DFT results

With OFR2, we obtain for Cu$_{2}$Sb$_{2}$S$_{5}$ in C2/m, No. 12 a density of states N(E) averaged over approximately E$_{F}$ ± 0.2 eV of 0.584 states/eV per atom. With GGA-PBEsol, we obtain for anatase (titania) a mean atomic volume of 11.3 Å3/atom. As measured, it has a volume of 11.36 Å³/atom (diffraction).